DFT results

| formula | space group | system | theory | remark | calculated VBM–CBM gap [eV] | expt. |
|---|---|---|---|---|---|---|
| Fe4 S2 Se1 Te1 | - | sheet | DFT-LDA | doubtful | 0.00 | - |
| delafossite CuGaO2(11-20) surface | R-3m, no. 166 | 5.9 Å thick film | B3LYP+D3(BJ) | - | 2.49 | bulk CuGaO2 (R-3m): band gap 2.55 eV (powder, optical absorption) |
| Mo4 S6 Se1 Te1 | - | sheet | WC | - | 1.43 | - |
| Ag1 Cr1 S2(11-20) surface | R3m, no. 160 | 3.5 Å thick film | DFT (PBEsol) | doubtful | 0.00 | - |
| As1 Cd1 P1 | I2_12_12_1, no. 24 | - | HSE06@PBE | - | 1.14 | - |
| In6 S1 Se5 | Cm, no. 8 | sheet, 2 monolayers | PBE+D3(BJ) | - | 1.08 | - |
| Ge1 Si1 W1 | Cm, no. 8 | - | WC | - | 0.00 | - |
| In1 Se1 | R3m, no. 160 | - | HSE06@PBE | - | 0.89 | band gap 1.32 eV (rhombohedral, indirect) |
| Al2 P1 Sb1(11-20) surface | P3m1, no. 156 | 8.2 Å thick film | HSE06@PBE | - | 1.83 | - |
| B3 AlP(110) surface | - | 7.7 Å thick film | HSE06 hybrid DFT | - | 2.09 | bulk AlP (F-43m): band gap 2.43 eV |
| S3 Sb2 | C2/m, no. 12 | sheet, 3 monolayers | PBEsol+D3(BJ) | - | 0.78 | bulk S3 Sb2 (orthorhombic): band gap 1.7 eV (0 K, approximate) |
| SnBi | I-4m2 | (100) surface, 15.5 Å film | r2SCAN meta-GGA | - | 0.00 | - |
| face-centered cubic Pt(001) surface | - | 3.9 Å thick film | DFT (PBE) | - | 0.00 | bulk Pt (Fm-3m): band gap 0 eV (a metal, no gap) |
| Ba1 O4 Sr1(100) surface | Pmn2_1, no. 31 | 5.1 Å thick film | HSE06@PBE | - | 3.87 | - |
| orthorhombic MgSiN2(010) surface | Pna2_1, no. 33 | 16.2 Å thick film | PW91 | - | 3.02 | bulk MgSiN2 (Pna21): band gap 5.6 eV (X-ray emission and absorption) |
| tetragonal ZrO2(100) surface | - | 3.6 Å thick film | HSE06@PBE | - | 5.45 | bulk ZrO2 (tetragonal, P42/nmc): band gap 5.8 eV |
| Ge2 La1 O8 Ta1 | I-4m2, no. 119 | - | DFT (PBEsol) | - | 3.00 | - |
| wurtzite InSb(10-10) surface | - | 8.0 Å thick film | DFT (PBEsol) | - | 0.66 | bulk InSb (zincblende, F-43m): band gap 0.18 eV (298 K) |
| spinel CdIn2O4 | - | - | DFT-LDA | - | 0.91 | - |
| Hf1 Mo1 N2(11-20) surface | P-6m2, no. 187 | 5.9 Å thick film | DFT (PBE) | - | 0.00 | - |
| Bi2 Se3(010) surface | Pnma, no. 62 | 4.1 Å thick film | DFT (PBEsol) | - | 1.09 | bulk Bi2 Se3 (trigonal layered, R-3m): band gap 0.2 eV (optical measurement) |
| α-GeTe(11-20) surface | R3m, no. 160 | 16.9 Å thick film | DFT (PBE) | - | 0.67 | bulk GeTe (R3m): optical gap 0.8 eV (crystalline, approximate absorption edge, probably Burstein-shifted above the true gap) |
| cubic TiH2(110) surface | - | 10.8 Å thick film | BLYP | - | 0.00 | bulk TiH2 (Fm-3m): band gap 0 eV (metallic, no gap) |
| In1 Lu1 O3(10-11) surface | R-3, no. 148 | 9.2 Å thick film | HSE06@PBE | - | 3.30 | - |